First-principles data

According to r²SCAN+rVV10, NaCaAlTeO₆ (P312, No. 149) has a ρ of 4.51 g/cm³, an energy relative to the most stable decomposition products of 66 meV/atom and an energy of cohesion of 5.00 eV per atom.
According to PBEsol, the (010) surface of Lu4Sc11O21 (P-1) has a workfunction of 1.6 eV.
According to r²SCANh, Rb₃₁RaAcTi₇O₃₂ (P1, No. 1) has a ρ of 4.15 g/cm³ and an energy relative to the most stable decomposition products of 16 meV/atom.
At the r²SCAN+rVV10 level, a (100) slab of ordered BeTe₀.₅Se₀.₅ (Pna2₁, No. 33) shows an E_surf of 0.6 J m-2.
At the r²SCAN level, Zr₄Tl₂C₂N (P-3m1, No. 164) shows an enthalpy of formation of -0.9 eV per atom.
At the a hydrogen-like model (on r²SCAN's band mass) level, an Ag self-interstitial in β-AgAlO₂ (remark: a hydrogen-like estimate) shows a defect donor level below the conduction band edge of 0.07 eV and a depth of the deepest CTL from the closest band edge of 0.07 eV.
At the r²SCAN, of the electrons alone, at long wavelengths level, ScGaO₃ (Pna2₁, No. 33) shows an optical birefringence of 0.050 and a RI of 2.000.
At the r²SCAN level, Mg12TeS11 (Pmmm) shows a ρ of 2.91 g/cm³, an energy relative to the most stable decomposition products of 38 meV/atom and an energy of cohesion of 3.89 eV per atom.
At the HSE06 level, W3Se2S4 (Cm) shows a theoretical minimum vertical gap between the valence and conduction bands of 1.95 eV.
At the r²SCAN level, a single copper impurity atom in Hf₄TiC₄N (C2/m, No. 12) shows an E_sol(Cu) of 2.46 eV, a Cu solution enthalpy at saturation of 2.46 eV, a misfit volume of Cu of 8.6 Å^3 and an enthalpy of solution at saturation relative to that from the pure element of 0.00 eV.
At the r²SCAN level, a (11-20) slab of Sr₉Lu₃ScGa₂O₁₈ (P-3, No. 147) shows an E_surf of 1.0 J m-2.
At the r²SCANh level, Ag₁₂Hg₅PdGe₆S₂₄ (P1, No. 1) shows a volume of 23 A^3/atom.
According to r²SCAN, Na₂LaNdTe₄ (Cm, No. 8) (remark: 4f moments left out) has a net magnetic moment μ of 0.0 μ_B/atom.
At the r²SCAN+U level, SrNiO3 (R-3m) shows a crystal elongation from the Wulff construction of 1.76, a degree of flatness of the equilibrium particle shape of 1, a proportion of the equilibrium particle surface occupied by the dominant facet type of 61 %, a weighted surface energy of the Wulff shape of 1.01 J m-2, an energy of formation for a particle 5 nanometres in size of -1.708 eV per atom and a sphericity Ψ of the equilibrium particle shape of 0.89.
According to G0W0@r²SCAN (with r²SCAN's spin-orbit coupling added), SrSiF₆ (R-3, No. 148) has a theoretical spin-orbit-corrected G0W0 minimum direct gap of 12.95 eV and a theoretical ΔEg (direct minus fundamental, SOC-corrected G0W0) of 0.00 eV.
According to r²SCAN+rVV10, against HSE06's band edges, a N-on-O substitution in (COS)(CO₂)₇ (P2₁, No. 4) has a defect donor level below the conduction band edge of 5.52 eV, an EA − EV of 3.16 eV, a depth of the deepest CTL from the closest band edge of 3.16 eV, an acceptor-related photoluminescence band maximum ħω_max of 2.77 eV and a defect capture barrier Eb (classical) of 4.80 eV.
According to r²SCAN, Zr₁₅WO₉N₁₆ (R3, No. 146) has an energy of cohesion of 7.08 eV per atom.
According to HSE06, WReON₃H₂ (Pm, No. 6) has a theoretical band gap of 1.3 eV.
According to r²SCAN, CuGe2P3 (Cc) has a bulk modulus B of 90 GPa. As measured, CuGe2P3 (alloy, F-43m) has a bulk modulus of 86.7 GPa.
According to r²SCAN, Mo2SiSe4S2 (Pc) has a net magnetic moment μ of 0.0 μ_B/atom.
At the r²SCANh level, Cu₁₆In₈Al₇ReS₃₂ (P-4, No. 81) shows a volume of 20 A^3/atom.
According to r²SCAN, Ni2RuRe3O11F (Amm2) has a largest local moment of 1.56 μ_B, a magnetisation μ0M of 0.12 T and a magnitude of the spin polarization at the Fermi level of 100 %.
According to r²SCAN, TbTiSi (P4/nmm, No. 129) has a volume of 21 A^3/atom. When it is measured, the volume is 20.44 Å³/atom (diffraction).
At the r²SCAN+U level, Mg₂Mo₃O₈ (P6₃mc, No. 186) shows an enthalpy of formation of -2.3 eV per atom.
According to r²SCAN, CuSc₇O₁₂ (R-3, No. 148) has a bulk modulus B of 178 GPa.
At the r²SCAN+rVV10 level, Cs6Pb5AuBr18 (P-1) shows a volume of 38 A^3/atom.
At the HSE06+D3 level, InGaSeS₂ (R-3m, No. 166) shows a volume of 23 A^3/atom.
At the r²SCAN+rVV10, with faces that a learned potential relaxed and DFT didn't level, Hg₂Cd₉ (P-6m2, No. 187) shows a nanoparticle formation energy ΔEf at a size of 5 nm, using slab models relaxed only with a machine-learned interatomic potential of 0.120 eV per atom.
According to r²SCAN+U, MoO₂ (I4/m, No. 87) has a bulk modulus B of 131 GPa.
According to r²SCAN+rVV10, Sr₄PdSe₃ (R-3m, No. 166) has a bulk modulus B of 45 GPa.
According to r²SCAN+rVV10, Ca₂Th₂AsSe₃ (I4/mmm, No. 139) has an enthalpy of formation of -1.9 eV per atom.
According to r²SCAN, Na₃GaP₂ (Ibam, No. 72) has a modulus of elasticity in shear of 14 GPa and a Young's modulus of 36 GPa.